Q: What does DFT (r2SCAN) give for ordered Sc$_{0.25}$In$_{0.25}$Al$_{0.5}$N [P2/m] (under an applied pressure of 6 GPa)?
A: The calculated band gap is 2.25 eV.

Task: estimate the DFT (r2SCAN) result for PdTiGe [F$\bar{4}$3m] (-0.75% equibiaxial strain in (110)).
Answer: lowest zone-centre optic mode frequency (negative when imaginary) 206.5 cm-1

Q: What does DFT (PBEsol) give for AcCsS$_2$ [P6$_3$/mmc]?
A: The G$_{Hill}$ is 19.12 GPa, the isotropic Young's modulus in the Voigt–Reuss–Hill (VRH) scheme is 48.92 GPa, the second-order elastic constant C$_{11}$ is 67.52 GPa, the second-order elastic constant C$_{12}$ is 26.32 GPa and the second-order elastic constant C$_{13}$ is 22.17 GPa.

Task: estimate the DFT (PBEsol) result for AlHf$_2$Si$_2$ [C2/m].
Answer: atomic volume 16.4 Å³ per atom

Q: What does r2SCAN+D3(BJ) give for AgNCO [P21/m] (-3% uniaxial strain along [100])?
A: The calculated E$_g$^dir is 3.524 eV.

Q: What does hybrid DFT (HSE06) give for WNbSeTe$_3$ [P3m1] (remark: doubtful: it includes the strain energy of another functional's geometry)?
A: The heat of formation is -0.44 eV/atom.

Q: What does PET-OMAD-S (machine-learned potential) give for ordered BaS$_{0.25}$Se$_{0.75}$ [P4/mmm]?
A: The G$_{Hill}$ is 21.20 GPa, the isotropic Young's modulus in the Voigt–Reuss–Hill (VRH) scheme is 53.97 GPa, the second-order elastic constant C$_{11}$ is 66.19 GPa, the second-order elastic constant C$_{12}$ is 38.48 GPa, the second-order elastic constant C$_{13}$ is 13.77 GPa and the second-order elastic constant C$_{33}$ is 91.50 GPa.

Task: estimate the DFT (PBEsol) result for GaNiPt$_2$ [P4/mmm] (sheared by +6.75% between the [001] and [100] axes).
Answer: density of states within about 0.2 eV of the Fermi energy 0.906 states/eV per atom, average Fermi velocity 2.781 10⁵ m/s, largest local magnetic moment (spin contribution) 0.000 μB, strain energy per atom 19.98 meV per atom and shearing stress (τ) 6.844 GPa

Task: estimate the DFT (r2SCAN) result for In$_4$Cr [Im$\bar{3}$m].
Answer: lowest zone-centre optic mode frequency (negative when imaginary) 42.41 cm-1

Q: What does hybrid DFT (HSE06) give for Zn$_3$Hg$_2$MgS$_6$ [P3m1] (under an applied pressure of 1.5 GPa)?
A: The ΔV/V$_0$ is -2.183 %.

In experiments on SrSiO3 (C2/c), the volume is 14.92 Å³/atom (293 K, diffraction).
Q: What does SevenNet-0+D3(BJ) (machine-learned potential) give for strontium metasilicate [P2$_1$2$_1$2$_1$]?
A: The atomic volume is 14.3 Å³ per atom.

Task: estimate the rSCAN result for Ag$_2$BeBr$_4$ [I$\bar{4}$2m].
Answer: hole effective mass (harmonic mean over directions) 0.985 mₑ